Simulation summary

r²SCAN gives PdSn2 in Pnnm an average volume per atom of 22.7 Å^3/atom. In experiments on PdSn2 (I41/acd), the volume is 21.37 Å³/atom (diffraction).

r²SCAN predicts that Mg<sub>2</sub>Y<sub>3</sub>Sc in P4/mmm, #123 (+3% uniaxial strain along [100], other dimensions held) has a lowest q = 0 optical phonon frequency ν<sub>opt</sub> (minus sign if imaginary) of 73.30 cm-1.

EAM (force field) predicts that AuAg<sub>5</sub> in P4/mmm, #123 has an average volume per atom of 17.0 Å^3/atom.

PET-OMAD-S (machine-learned potential) gives Cs<sub>2</sub>TiCl<sub>4</sub>Br<sub>2</sub> in C2/m, #12 a ΔE<sub>f</sub> of -1.82 eV atom⁻¹.

GGA-PBEsol gives AlB2-type scandium diboride in P6/mmm, #191 (remark: without LO-TO splitting) a top zone-centre optical mode of 775 cm-1.

HISS predicts that NiCo2Pt in P4/mmm (remark: without LO-TO splitting) has a top zone-centre optical mode of 245 cm-1.

r²SCAN predicts that CdIn<sub>2</sub>SiN<sub>4</sub> in I-42m, #121 has a D<sub>calc</sub> of 6.505 g cm⁻³, a nearest-neighbor distance averaged over all atoms of 1.922 Å, a cell length a of 4.918 Å, a c-axis lattice parameter of 8.995 Å and a Si-site bond length averaged over the 4 nearest neighbours of 1.757 Å.

r²SCAN gives YScB<sub>4</sub> in Pmma, #51 (2 + 2 superlattice) a density of states within about 0.4 eV of the Fermi energy of 0.297 states/eV per atom.

GGA-PBEsol gives Pb2SnSe3 in P-3m1 an average volume per atom of 27.7 Å^3/atom.

LDA predicts that MoSi2-type Au<sub>2</sub>Al (+1.6% uniaxial strain along [110]) (remark: without LO-TO splitting) has a top zone-centre optical mode of 212 cm-1.

LDA predicts that monoclinic gallia (+2% biaxial strain in the (001) plane, other dimensions held) has a theoretical lowest direct band-gap energy E<sub>dir</sub> of 1.905 eV. Measurements on unstrained Ga2O3 (β, C2/m) find a smallest direct gap of 4.9 eV (ARPES).

r²SCAN gives rock-salt indium(III) nitride (-1.5% uniaxial strain along [110]) an elastic strain energy of 2.639 meV per atom and a σ (uniaxial, tension positive) of -4.526 GPa.

r2SCAN+SOC gives Ir<sub>4</sub>As<sub>4</sub>TeSe<sub>3</sub> in R3, #146 (remark: doubtful: it includes the strain energy of another functional's geometry) a ΔE<sub>f</sub> of -0.55 eV atom⁻¹.

HSE predicts that Mg3ZrAg4 in P4/mmm has an average volume per atom of 19.0 Å^3/atom.

HSE predicts that Ti2S in P63/mmc (on the lattice of Hf2S) has a lowest q = 0 optical phonon frequency ν<sub>opt</sub> (minus sign if imaginary) of 102.5 cm-1.

HSE gives NbW<sub>2</sub>VC<sub>4</sub> in Cmm2, #35 a density of states within about 0.2 eV of the Fermi energy of 0.479 states/eV per atom.